According to Boltzmann transport with scattering in proportion to the density of states (r2SCAN's bands fitted to HSE06's, with spin-orbit coupling), stannite-type HgCu2GeTe4 (temperature: 900, bands: hse06) has a Seebeck coefficient without doping at 900 K, with scattering in proportion to the density of states of -169 μV/K.
At the PBEsol, with HSE06's band energies level, Ga2Ag2SeS3 (space group C2) shows an acoustic phonons' share of the electrons' resistance, to the nearest 5% of 5 %, a momentum relaxation time of electrons of 64 fs, an electron mobility from full matrix elements, along the best axis of 640 cm²/(V s), a size of the Seebeck coefficient with 10¹⁸ electrons per cm³, by that model of 240 μV/K, an electrons' density-of-states mass on HSE06's bands of 0.18 mₑ and an acoustic phonons' share of the holes' resistance, to the nearest 5% of 5 %.
According to the Boltzmann equation for a metal (r2SCAN, scaled by Ziman's formula, with PBEsol's spin-orbit correction), AuSb3 (space group R-3m) has a phonon-limited resistivity at 77 K by Ziman's formula of 4.63 μΩ cm.
At the an optimally tuned hybrid level, huntite CaMg3C4O12 shows a computed band gap of 9.29 eV.
At the r2SCAN meta-GGA level, the (0 0 1) CuAu-type copper indium sulfide surface shows a surface energy of 0.33 J/m².
According to HSE06 hybrid DFT, MoY6O12 (space group R-3) has a net moment of 0.00 μB per atom.
At the r2SCAN+rVV10 level, Th4Co3Sb8 (space group P-4m2) (remark: the magnetic order is undecided) shows a net moment of 0.22 μB per atom.
At the r2SCAN+rVV10 level, rock-salt potassium bromide (space group Fm-3m) shows a volume of 35.0 Å³ per atom. Experiment gives it a volume of 35.94 Å³/atom (diffraction).
According to r2SCANh, La3Ga5SiO14 (langasite) (space group P3) has a computed least direct gap of 5.40 eV, a density of 5.76 g/cm³ and an energy above competing phases of 1 meV/atom. As measured, La3Ga5SiO14 (langasite, P321) has a density of 5.739 g/cm³ (single crystal).
According to r2SCAN meta-GGA, ZnBa3O4 (space group R-3c) has an energy of formation of -2.50 eV per atom.
At the r2SCAN meta-GGA level, Sr3Ag4Sn4 (space group Immm) shows a computed band gap of 0.00 eV.
At the r2SCAN+rVV10 level, Cd4Te3Se (space group P-43m) shows a largest acousto-optic figure of merit for longitudinal sound of 18.88 10⁻¹⁵ s³/kg, a largest Brillouin figure n⁷p²/ρv of 13.6 10⁻⁹ m² s/kg, a change of the mean refractive index with pressure of -8.50 10⁻³ per GPa and a largest stress-optic coefficient of 44.2 per TPa.
At the r2SCAN meta-GGA level, a (1 0 3) slab of La2O2Te (lanthanum oxytelluride) (space group I4/mmm) shows a surface energy of 0.68 J/m².
At the r2SCAN meta-GGA level, the (11-1) surface of PbRhTe (space group P21/c) shows a work function of 4.44 eV.
At the r2SCAN+rVV10 level, CdAg2GeSe4 (space group Pc) shows a shear modulus of 13 GPa and a Young's modulus of 35 GPa.
At the r2SCAN meta-GGA level, AgZrMg (space group P4/nmm) shows a bulk modulus of 74 GPa.
According to r2SCAN+rVV10, Bi2Pd3S2 (space group I2_13) has a density of 9.17 g/cm³, an energy above competing phases of 0 meV/atom, a cohesive energy of 3.89 eV/atom and a states at Fermi level of 0.22 per eV per atom.
At the r2SCAN meta-GGA level, Pb3B2O6 (space group P-1) shows a net moment of 0.00 μB per atom.
At the HSE06, on the structure from r2SCAN+rVV10 level, TlBSe3 (space group Cc) shows an electronic permittivity in HSE06 of 7.26.
According to r2SCAN meta-GGA, CdGa4Sb4Se (space group Cm) has a bulk modulus of 52 GPa.
At the r2SCAN meta-GGA level, the (1 1 0) Ga3Zr4Ge surface (space group Pmm2) shows a surface energy of 1.68 J/m².
At the r2SCAN+rVV10 level, the (1 2 1) PtCaP surface (space group Pmc2_1) shows a surface energy of 1.35 J/m².
At the r2SCAN meta-GGA level, Ta2NiB2 (space group P4/mbm) shows a width of the hyperbolic range of photon energy of 0.00 eV, a chroma C* of 1, a lightness L* of 74, a redness a* of 1, a yellowness b* of 0.0 and a least plasma energy over polarisations of 3.63 eV.
According to HSE06 hybrid DFT, PbCa6O8 (space group Fm-3m) has a net moment of 0.00 μB per atom.
At the HSE06 hybrid DFT level, AlCuSeS (space group Cc) shows a computed band gap of 2.70 eV.
According to r2SCAN+rVV10, NbSb3O8 (space group Pc) has an energy of formation of -1.95 eV per atom.
According to r2SCAN+rVV10, the (1 0 0) Sc4BiTe3 surface (space group I4/mmm) has a work function of 3.27 eV.
At the Boltzmann equation in PBEsol level, Mg2ZnN2 (space group I4/mmm) (temperature: 300, grain: 20) shows a mean lattice thermal conductivity at 300 K by the Boltzmann equation in PBEsol of 16.71 W/(m K), a lattice thermal conductivity in its worst direction at 300 K by the Boltzmann equation in PBEsol of 15.36 W/(m K), a ratio of the best direction's lattice thermal conductivity to the worst's at 300 K by the Boltzmann equation in PBEsol of 1.26, a mean width of the phonons, as a share of their frequency, at 300 K by the Boltzmann equation in PBEsol of 1.47 %, a share of the lattice thermal conductivity that is tunnelling between modes at 300 K by the Boltzmann equation in PBEsol of 1.48 % and a mean lattice thermal conductivity in grains of 20 nm at 300 K by the Boltzmann equation in PBEsol of 6.77 W/(m K).
According to r2SCAN+rVV10, In2BaO4 (space group Pnma) has a computed band gap of 2.51 eV. Experiment gives In2BaO4 (monoclinic, P21/c) a band gap of 2.8 eV (powder, diffuse reflectance).
According to r2SCAN+rVV10, CsAgZrTe3 (space group P21/m) has a lattice thermal conductivity along a at 300 K by the Boltzmann equation in r2SCAN of 0.50 W/(m K), a lattice thermal conductivity along b at 300 K by the Boltzmann equation in r2SCAN of 1.54 W/(m K), a lattice thermal conductivity along c at 300 K by the Boltzmann equation in r2SCAN of 0.58 W/(m K), a free path beyond which half of the heat is carried at 300 K by the Boltzmann equation in r2SCAN of 16.9 nm, a mean lattice thermal conductivity with one isotope of each element at 300 K by the Boltzmann equation in r2SCAN of 0.93 W/(m K) and a share of the heat-carrying phonons' scattering that is by four-phonon collisions at 300 K by the Boltzmann equation in r2SCAN of 10.7 %.
At the r2SCAN meta-GGA level, Sr2Ga3Sn (space group Fmmm) shows a width of the hyperbolic range of photon energy of 0.00 eV, a chroma C* of 11, a lightness L* of 76.9, a redness a* of -4, a yellowness b* of 10 and a least plasma energy over polarisations of 2.05 eV.
According to r2SCAN+rVV10, the (1 0 0) LiSiBO4 surface (space group I-4) has a surface energy of 1.39 J/m².